{"compound": "AuCu₃H", "space_group": "Pm3̄m, no. 221", "method": "r2SCAN", "volume [Å³/atom]": 10.9}
{"compound": "HfO₃Rb₂", "space_group": "Pnma, no. 62", "method": "r2SCAN0", "volume [Å³/atom]": 22.9}
{"compound": "In2Al2GeTe4", "space_group": "C2", "method": "r2SCAN+rVV10", "volume [Å³/atom]": 31.7}
{"compound": "NiO₃₆Sr₁₈Ti₈", "space_group": "C2/m, no. 12", "method": "r2SCAN", "volume [Å³/atom]": 13.5}
{"compound": "Ca₆NbO₈", "space_group": "Cmmm, no. 65", "method": "r2SCAN", "volume [Å³/atom]": 14.0}
{"compound": "Al₂N₄SnZn", "space_group": "Pc, no. 7", "method": "r2SCAN", "volume [Å³/atom]": 11.8}
{"compound": "BiCa₂O₆V", "space_group": "Cmc2₁, no. 36", "method": "r2SCAN", "volume [Å³/atom]": 14.7}
{"compound": "Na₂Pt", "space_group": "Pn3̄m, no. 224", "method": "r2SCAN+rVV10", "volume [Å³/atom]": 39.2}
{"compound": "AuBe₂", "space_group": "P6₃/mmc, no. 194", "method": "r2SCAN", "volume [Å³/atom]": 10.9}
{"compound": "Ag₃LiO₆Si₂", "space_group": "Pca2₁, no. 29", "method": "r2SCAN+rVV10", "volume [Å³/atom]": 12.3}
{"compound": "KW2SbO8", "space_group": "P-1", "method": "r2SCAN", "volume [Å³/atom]": 15.4}
{"compound": "CsInRbSb₂", "space_group": "Cmcm, no. 63", "method": "r2SCAN+rVV10", "volume [Å³/atom]": 41.7}
{"compound": "KAgMo6S6", "space_group": "P-6", "method": "r2SCAN", "volume [Å³/atom]": 21.2}
{"compound": "CsSb₂Zn₂", "space_group": "I4/mmm, no. 139", "method": "r2SCAN", "volume [Å³/atom]": 30.5}
{"compound": "AlNNi₂Zr₃", "space_group": "Fd3̄m, no. 227", "method": "r2SCAN", "volume [Å³/atom]": 14.9}
{"compound": "ZrGe2", "space_group": "Cmcm", "method": "r2SCAN", "volume [Å³/atom]": 18.2, "measured": "volume 17.78 Å³/atom (diffraction)"}
{"compound": "AuBiK₂", "space_group": "Cmcm, no. 63", "method": "r2SCAN+rVV10", "volume [Å³/atom]": 34.2}
{"compound": "B₄FN₃O", "space_group": "Cm, no. 8", "method": "r2SCAN+rVV10", "volume [Å³/atom]": 9.6}
{"compound": "HfN₅NbZn₃", "space_group": "P2₁, no. 4", "method": "r2SCAN", "volume [Å³/atom]": 12.9}
{"compound": "Al₂AsLiSe₂", "space_group": "I4̄m2, no. 119", "method": "r2SCAN+rVV10", "volume [Å³/atom]": 22.7}
{"compound": "ordered SiAs₀.₅P₀.₅", "space_group": "P6̄m2, no. 187", "method": "rev-vdW-DF2", "volume [Å³/atom]": 21.8}
{"compound": "AlIrSi", "space_group": "Cmce, no. 64", "method": "r2SCAN", "volume [Å³/atom]": 14.9}
{"compound": "CsHo2Te3", "space_group": "P-3m1", "method": "r2SCAN", "volume [Å³/atom]": 35.2}
{"compound": "In2Sn", "space_group": "P-3m1", "method": "rev-vdW-DF2", "volume [Å³/atom]": 27.2}